Compound, Symmetry, Case, experiment, Functional, Remark, Result
RuCo4Al5, "Cmmm, #65", "(001) in-plane biaxial strain of -2.4%, no out-of-plane cell relaxation", -, r2SCAN, -, mean distance to the nearest neighbour 2.408 Å; shortest distance from Ru to its first shell of neighbours 2.439 Å; longest distance from Ru to its first shell of neighbours 2.481 Å
SeO2Cl2, "Fdd2, #43", under 4 GPa, -, rev-vdW-DF2, doubtful, hole mass (harmonic mean over directions) 2.752 m_e
InSeCl, "P3m1, #156", -, -, HSEsol, -, calculated band gap 2.5 eV
CrRuP, Pnma, at 5 GPa, -, LMBJ, -, magnetic moment 0.0 μB per atom
Hg6S5Se, P31m, -, -, PET-OMat-S (machine-learned potential), -, shear modulus (Hill average) 15.73 GPa; Young's modulus (Hill average) 42.47 GPa; elastic constant C11 69.26 GPa; elastic constant C12 39.78 GPa; elastic constant C13 32.13 GPa; elastic constant C33 78.68 GPa
Hf3TiRh4Si4, P-1, -, -, HSE12, doubtful: it includes the strain energy of another functional's geometry, energy relative to the Pm order 0.068 meV/atom
AgAlS2, P3m1, -0.5% uniaxial strain along [11-20], unstrained AgAlS2 (P3m1): volume 18.14 Å³/atom (diffraction), PET-OMat-S (machine-learned potential), doubtful: this method may have relaxed the cell to another structure than the given one, volume 19 Å³ per atom
Cu4MgCd3Bi4, P-43m, -, -, rSCAN, -, calculated band gap 0.0 eV